DFT results

With PBE+D3(BJ), we obtain for zinc blende AlN a V/N of 10 Å³ per atom. Experiment gives AlN (P63mc) a volume of 10.43 Å³/atom (diffraction). With PBE+D3(BJ), we obtain for β-GaS (P63/mmc) (+1.5% biaxial strain in the (0001) plane) a V/N of 22 Å³ per atom. Experiment gives unstrained GaS (P63/mmc) a volume of 21.57 Å³/atom (diffraction). Calculations on CuSn (#129) with DFT-LDA yield a V/N of 18 Å³ per atom. Experiment gives CuSn (P63/mmc) a volume of 19.33 Å³/atom (diffraction). With PBE+U, we obtain for Cu3MnRb2F10 (#2) a V/N of 16 Å³ per atom. Calculations on MnP-type PtGe with GGA-PBEsol yield a V/N of 16 Å³ per atom. As measured, it has a volume of 16.14 Å³/atom (diffraction). Calculations on Al4GaP5 (#44) (-0.5% [010] uniaxial strain) with r2SCAN meta-GGA yield a V/N of 20 Å³ per atom. With GGA-PBEsol, we obtain for beta-quartz GeO2 a V/N of 16 Å³ per atom. In the lab, GeO2 (P42/mnm) shows a volume of 9.26 Å³/atom (diffraction). With PET-OMat-S (machine-learned potential), we obtain for VTiO4 (#65) (-0.75% (100) biaxial strain) a V/N of 10 Å³ per atom. With GGA-PBE, we obtain for VTiO3 (#148) (+2% (0001) biaxial strain) (remark: not the ground state) a V/N of 10 Å³ per atom. With optB88-vdW, we obtain for Ta2O5 (#12) a V/N of 13 Å³ per atom. As measured, Ta2O5 (Pmmm) has a volume of 12.73 Å³/atom (diffraction). Calculations on BaAl2 (Fd-3m) with PW91 yield a V/N of 26 Å³ per atom. Calculations on Bi2Sb4Te9 (#164) (-3% (0001) biaxial strain) with PBE+D3(BJ) yield a V/N of 31 Å³ per atom. With PBE+U, we obtain for MnScCa3O6 (#15) a V/N of 13 Å³ per atom. Calculations on α-MgSO4 with r2SCAN meta-GGA yield a V/N of 11 Å³ per atom. Experiment gives it a volume of 10.96 Å³/atom (4 K, diffraction). Calculations on ZnMgSSe (#156) (-2% (0001) biaxial strain) with GGA-PBE yield a V/N of 23 Å³ per atom. Calculations on TiMo3S4Se4 (Pmm2) (+3% biaxial strain in the (010) plane) with GFN1-xTB (tight binding) (remark: doubtful: it relaxed to a cell whose proportions differ from the given one's by over 8%) yield a V/N of 20 Å³ per atom. With MACE-MPA-0 (machine-learned potential), we obtain for AlGa2InO6 (#8) (-1% [001] uniaxial strain) a V/N of 11 Å³ per atom. Calculations on Pt2SiGe (Pmc21) with GGA-PBE yield a V/N of 16 Å³ per atom. Calculations on W2TeReO12 (#47) with PET-OMAD-S (machine-learned potential) yield a V/N of 14 Å³ per atom. Calculations on Al3In2NP4 (#8) with GFN1-xTB (tight binding) yield a V/N of 21 Å³ per atom. Calculations on Ni3CoFe4 (#99) with GGA-PBEsol yield a V/N of 11 Å³ per atom. With DFT-LDA, we obtain for Te-I (under an applied pressure of 1.5 GPa) a V/N of 30 Å³ per atom. In the lab, Te (P3121) at ambient pressure shows a volume of 34.00 Å³/atom (diffraction). Calculations on TiMg2SiO6 (#146) with SevenNet-0 (machine-learned potential) yield a V/N of 10 Å³ per atom. Calculations on MoCu5 (R-3c) (+1.5% biaxial strain in the (0001) plane) with GGA-PBEsol yield a V/N of 12 Å³ per atom.